AM05 predicts that Ga substituting for Al in TaCu2Al (P4mm) (1 in 8) has a DOS within ~0.4 eV of E_F of 0.380 states/eV per atom.

GAM predicts that Ag1 Bi2 Cu1 In12 (I4/mmm, tetragonal) has an atomic volume of 27 Å³ per atom.

optB88-vdW gives Se substituting for O (next to 4 La) in La6NbO12 (R-3) (8.33% Se) a DOS within ~0.4 eV of E_F of 0.217 states/eV per atom.

mTASK predicts that a (010) film of Pt5In (about 12 Å thick, with Ag for the outermost Pt) has a DOS within ~0.2 eV of E_F of 0.474 states/eV per atom.

Experiment gives N1 O1 Ta1 (P21/c) a volume of 10.76 Å³/atom (diffraction). SevenNet-l3i5 (machine-learned potential) predicts that N1 O1 Ta1 (I4₁md, tetragonal) has an atomic volume of 13 Å³ per atom.

PBEsol gives a bismuth-for-arsenic substitution (Bi(As)) in As1 Mg2 P3 Si2 (C2, monoclinic) (site fraction 1/8) a substitution energy E_sub of 1.3 eV.

HSE06 predicts that a platinum-for-zinc substitution (Pt(Zn)) (6-fold site) in Hf3 N1 Zn3 (Fd3̄m, cubic) (site fraction 1/12) has a DOS within ~0.4 eV of E_F of 0.473 states/eV per atom.

HSE12s predicts that BaTiAsPO8 (P3) has a calculated band gap of 4.9 eV.

HISS gives the (100) surface of Ga4 In1 P4 Sb1 (Imm2, orthorhombic) (4.0 Å slab) an ionization potential (IP) of 6.1 eV.

r²SCAN+SOC predicts that Al2 C1 Mo3 (P4₁32, cubic) (remark: doubtful: it includes the strain energy of another functional's geometry) has a formation energy per atom of -0.2 eV/atom.

HSE06 gives Ga2 Y3 Zn1 (P3̄m1, trigonal) (remark: doubtful: it includes the strain energy of another functional's geometry) a formation energy per atom of -0.6 eV/atom.

MACE-MPA-0 (machine-learned potential) predicts that Mo1 Ni3 Pt4 W1 (Cm, monoclinic) has a transverse sound velocity v_t of the polycrystalline aggregate of 2.572 km s⁻¹ and a Debye characteristic temperature from elastic data of 355.9 K.